Calculated properties

formula & symmetry & measured & theory & result \\
\hline
K$_2$NpSnSe$_4$ & P2/m & - & r2SCAN+rVV10 & hole mass (at 8° from a) 0.37 m_e; hole mass (along b) 1.5 m_e; hole mass (at 8° from the normal to the ab plane) 3.3 m_e \\
Y$_2$Pd$_2$Ag$_3$ & C2/m & - & r2SCAN & states at the Fermi level per eV per atom of its element (Y 4d) 0.65; states at the Fermi level per eV per atom of its element (Pd 4d) 0.13; states at the Fermi level per eV per atom of its element (Ag 4d) 0.033 \\
K$_4$RuO$_5$ & C2 & - & r2SCAN & largest spin moment within a sphere 0.87 μB \\
Sc$_6$SbAs$_5$ & C2/m & - & r2SCAN & elastic constant (C46) 17.2 GPa \\
Ca$_3$YAg$_4$ & P4/mmm & - & r2SCAN & mean Bader charge (Ca) 1.34 e; mean Bader charge (Y) 1.60 e; mean Bader charge (Ag) -1.40 e \\
MgPd$_5$Cu$_2$ & I4/mmm & - & r2SCAN & plasma frequency 5.81 eV; rms Fermi velocity 5.36 ×10⁵ m/s; resistivity times mean free path 8.84 ×10⁻¹⁶ Ω m²; lowest plasma frequency 5.31 eV; highest plasma frequency 6.04 eV; resistivity times mean free path along best axis 7.85 ×10⁻¹⁶ Ω m² \\
LaPt2Ge & Cmcm & - & r2SCAN & bulk modulus 126 GPa \\
TiNiGa & P$\bar{6}$2m & volume = 14.08 Å³/atom (diffraction) & r2SCAN & volume 13.6 Å³/atom \\